Calculated properties

PBE run on δ-WN (P-6m2) finished: V/N = 10 Å3/atom; vs lab value: volume = 10.23 Å³/atom (diffraction)
PET-OMAD-S+D3(BJ) (machine-learned potential) run on Ga3AlP4 (P-4m2) finished: V/N = 20 Å3/atom
PET-OMat-S (machine-learned potential) run on ZrTiSi4 (F222), +1.6% biaxial strain in the (010) plane finished: V/N = 16 Å3/atom
PET-OMat-S (machine-learned potential) run on ordered In₀.₅Ga₀.₂₅Al₀.₂₅P (P4̄m2, No. 115), under biaxial strain of -0.5% in the (001) plane finished: V/N = 23 Å3/atom
LDA run on Ca₂HfSnO₆ (calcium hafnium tin oxide) (C2/m, No. 12) finished: V/N = 12 Å3/atom
PBEsol run on Pb₂B₂O₅ (P1̄, No. 2) finished: V/N = 14 Å3/atom
r²SCAN run on LuYAl2O6 (P4/mmm), at 6 GPa finished: V/N = 10 Å3/atom
rigid-ion Morse (force field) run on ZrSi₂O₆ (C222, No. 21), +1% strain applied along the [100] axis finished: V/N = 18 Å3/atom
MACE-MPA-0 (machine-learned potential) run on AlYO₃ (aluminum yttrium oxide) (P3m1, No. 156) (remark: doubtful: it relaxed to a cell whose proportions differ from the given one's by over 8%) finished: V/N = 13 Å3/atom; vs lab value: AlYO3 (P63/mmc): volume = 12.34 Å³/atom (diffraction)
PBEsol run on NbScGe₂Te₂ (P4mm, No. 99) finished: V/N = 20 Å3/atom
LAK run on B1 HfC finished: V/N = 13 Å3/atom
rev-vdW-DF2 run on ordered Sn₀.₇₅Ge₀.₂₅O (Cm, No. 8) finished: V/N = 17 Å3/atom
r²SCAN run on hexagonal NiMg₂, under 10 GPa pressure finished: V/N = 15 Å3/atom; vs lab value: NiMg2 (P6222) at ambient pressure: volume = 17.17 Å³/atom (diffraction)
PET-OMat-S+D3(BJ) (machine-learned potential) run on Cd2SeTe (R3m), -1.2% biaxial strain in the (0001) plane finished: V/N = 31 Å3/atom
PET-OMat-S (machine-learned potential) run on spinel Cr₂FeS₄ (Fd3̄m, No. 227), under 2 GPa pressure finished: V/N = 17 Å3/atom; vs lab value: Cr2FeS4 (Fd-3m) at ambient pressure: volume = 17.85 Å³/atom (diffraction)
PBEsol run on MgSn₂O₅ (magnesium tin oxide) (Cmcm, No. 63), +2% strain applied along the [010] axis finished: V/N = 13 Å3/atom
MACE-MPA-0 (machine-learned potential) run on Sr₂Mn₂O₅ (strontium manganese oxide) (Pbam, No. 55), under biaxial strain of -1.5% in the (010) plane (remark: not the ground state) finished: V/N = 13 Å3/atom; vs lab value: unstrained Sr2Mn2O5 (Pbam): volume = 12.58 Å³/atom (diffraction)
PBE run on Ti₂NBr (P6̄m2, No. 187), under biaxial strain of +2% in the (0001) plane finished: V/N = 14 Å3/atom
PBE run on cristobalite-type AlPO₄ (I4̄, No. 82) finished: V/N = 16 Å3/atom; vs lab value: AlPO4 (P3221): volume = 12.88 Å³/atom (298 K, diffraction)
PBE run on MgCdZn₄O₆ (magnesium cadmium zinc oxide) (P3m1, No. 156) finished: V/N = 13 Å3/atom
vdW-DF-cx run on HfMoN₂ (hafnium molybdenum nitride) (C2/m, No. 12) finished: V/N = 11 Å3/atom
PET-MAD-S 1.6 (machine-learned potential) run on Ag-Cu-Al compound Ag₂CuAl (P6̄m2, No. 187), under 4 GPa pressure finished: V/N = 15 Å3/atom
LDA run on ZnSbAsO (P4/nmm, No. 129), under 3 GPa pressure finished: V/N = 16 Å3/atom
PET-OMat-S (machine-learned potential) run on Sn2SSe (R-3m) finished: V/N = 26 Å3/atom